First-principles data

According to MS2, SnRh in P2_13 has a calculated energy band gap of 0.00 eV. In experiments on ZnMgO2 (alloy, P63mc), the band gap is 4.5 eV (film). At the GW (G0W0@PBE) level, ZnMgO2 in Pmmn shows a calculated energy band gap of 4.31 eV. At the PBEsol level, Zr2Al2BaO8 in P-3 shows a calculated energy band gap of 4.28 eV. According to r2SCAN, Cd2UO5 in C2/c ((001)-plane biaxial strain: +3%) has a lowest zone-center optical phonon frequency (negative if imaginary) of 53.55 cm-1, a mean high-frequency relative permittivity of 4.578 and a direction-averaged n(0) of 2.140. According to rSCAN, Ag5Au2 in C2/m (+2% biaxial strain in the (100) plane) has a DOS near E_F (about ±0.2 eV) of 0.260 states/eV per atom. According to r2SCAN, Cd3SSe2 in P3m1 (under uniaxial strain of +2.4% in the [0001] direction) has a strain energy per atom of 2.864 meV atom⁻¹ and a uniaxial stress (tension positive) of 1.503 GPa. According to rVV10, C8H4N2 in P21/c (at 4.5 GPa) has a directionally averaged hole effective mass (harmonic mean) of 1.091 m_e. According to mBJ, fluorite CaF2 (under uniaxial strain of +1% in the [111] direction, other dimensions fixed) has an electron effective mass of 3.34 m_e. According to r2SCAN, Sc4TeS2 in Cmcm ((010)-plane biaxial strain: +1.5%) has a DOS near E_F (about ±0.4 eV) of 0.584 states/eV per atom, a strain energy per atom of 3.189 meV atom⁻¹ and a mean biaxial stress (tension positive) of 1.641 GPa. According to PET-OMAD-S+D3(BJ) (machine-learned potential), In3PAs2 in Imm2 ((001)-plane biaxial strain: -0.8%) has a strain energy per atom of 0.788 meV atom⁻¹ and a mean biaxial stress (tension positive) of -0.604 GPa. According to PBEsol, Sn2Eu3Se2Te3 in C2/m (fixed Cd3Sn2Se2Te3 cell) has a calculated energy band gap of 0.00 eV. At the rSCAN level, tetragonal RhTi (under uniaxial strain of +3% in the [001] direction, other dimensions fixed) shows an average Fermi velocity of 3.561 10⁵ m/s. At the TASK level, CaGeTe2 in P4/mmm shows an electron effective mass of 0.07 m_e. At the HSE06 level, C40 TaSi2 (under uniaxial strain of +2% in the [11-20] direction, other dimensions fixed) shows a DOS near E_F (about ±0.2 eV) of 0.253 states/eV per atom. At the TM level, Al3In2N5 in C2/m ((001)-plane biaxial strain: +2%) shows a directionally averaged hole effective mass (harmonic mean) of 0.593 m_e. According to HSE06, Zn2Ag3Cu3Ba8 in P1 has a formation energy of -0.14 eV atom⁻¹. According to r2SCAN, PtTi3 in Pm-3m (remark: without LO-TO splitting) has an ω_max(Γ) of 297 cm-1. According to WC, Ag2CaLi2Sb2 in R-3m has a DOS near E_F (about ±0.2 eV) of 0.131 states/eV per atom. According to PBEsol, CaTlO3 in Pm-3m has a VRH Poisson's ratio of 0.342, a longitudinal acoustic velocity (polycrystalline average) of 5.117 km s⁻¹, a polycrystalline transverse sound velocity of 2.507 km s⁻¹ and a Θ_D (elastic) of 343.1 K. According to r2SCAN, IrBa in R-3m (remark: doubtful) has a formation energy of -0.31 eV atom⁻¹. According to PBEsol, Co4NiCu3 in R-3m (-0.5% biaxial strain in the (10-10) plane) has a net spin moment of 0.85 μ_B/atom. At the rVV10 level, Sn4Ti in Cmmm shows a bulk modulus of 59 GPa. According to PBEsol, WCd3N4 in I-42m has an electron effective mass of 0.71 m_e. According to LDA, BeCd3S3Se in P4/mmm has a DOS near E_F (about ±0.2 eV) of 0.161 states/eV per atom. At the MS-B86bl level, BaRbAs in P-62m shows a volume of 38.9 Å^3/atom. At the PBEsol+D3(BJ) level, BeCd5Te6 in P3m1 (+1.2% biaxial strain in the (11-20) plane) shows a calculated energy band gap of 0.61 eV. According to SevenNet-l3i5 (machine-learned potential), Al2PtHf6 in P-62m (under uniaxial strain of -0.8% in the [1-100] direction) has a volume of 20.3 Å^3/atom. According to r2SCAN, V2ZnCaO7 in C2 has a bulk modulus of 92 GPa. According to PBEsol, C4H6O2Se2 in P-1 (on the lattice of C4H6O2S2) (remark: doubtful) has an electron effective mass of 3.26 m_e. In the lab, Te (P3121) shows a band gap of 0.34 eV (300 K). At the PBEsol level, Te in Pm-3m shows a calculated energy band gap of 0.00 eV. At the r2SCAN+D3(BJ) level, ZrSe2O6 in P-3m1 ((0001)-plane biaxial strain: -1.5%) shows a strain perpendicular to the (0001) plane of 2.427 %. At the LDA level, Co2PtAl4 in R-3m shows a formation energy of -0.70 eV atom⁻¹.